Calculated properties

Task: estimate the r²SCAN+D3(BJ) result for Sc3Se2P2 [C2/m].
Answer: mean atomic volume 21.6 Å³ per atom

Q: What does TASK give for B₇N₅P₂ [I4̄m2] (at p = 5 GPa)?
A: The calculated minimum direct band gap is 1.406 eV.

Task: estimate the PBEsol result for Zr₆CN₅ [P3̄1m] (remark: without LO-TO splitting).
Answer: highest Γ-point phonon frequency 679 1/cm

Q: What does HSE06 give for Zn₃CdS₄ [R3m] (at p = 0.5 GPa)?
A: The calculated band gap is 2.68 eV.
Experiment gives Cd0.25Zn0.75S (alloy, P63mc) a band gap of 3.2 eV (film, optical absorption).

Q: What does r2SCAN give for SnCaNa₂STe₃ [Cm] (ε_biax = +3% in the (100) plane, all other strains zero) (remark: without LO-TO splitting)?
A: The highest Γ-point phonon frequency is 300 1/cm.

Q: What does PBEsol give for TiBaN₂ [I4̄2d]?
A: The harmonic average of the effective mass of holes over crystal directions is 0.687 mₑ, the isotropic shear modulus μ (Hill approximation) is 34.29 GPa, the isotropic Young's modulus in the Voigt–Reuss–Hill (VRH) scheme is 92.51 GPa, the elastic stiffness constant C11 is 201.4 GPa and the elastic stiffness constant C12 is 72.68 GPa.

Q: What does PET-OMat-S (machine-learned potential) give for Eu₂SeTe [Pmmn] (remark: without LO-TO splitting)?
A: The highest Γ-point phonon frequency is 134 1/cm.

Q: What does HSE06 give for Cu₃SrBa₂O₆ [C2/m] (ε_biax = +2.4% in the (100) plane, all other strains zero)?
A: The calculated band gap is 0.00 eV.

Task: estimate the PBEsol result for BiLaLi₂Te₄ [P2/m].
Answer: effective mass of electrons 0.26 mₑ

Task: estimate the r2SCAN result for GeSiO₄ [Cmmm] (at p = 9 GPa).
Answer: maximum first-shell bond length around silicon 1.783 angstrom and (V − V0)/V0 -2.965 %

Task: estimate the LDA result for rubidium cyanamide (Rb₂CN₂) [C2/m].
Answer: calculated band gap 2.66 eV

Task: estimate the SevenNet-0 (machine-learned potential) result for PdRuZr₄ [P4/mmm] (remark: without LO-TO splitting).
Answer: highest Γ-point phonon frequency 188 1/cm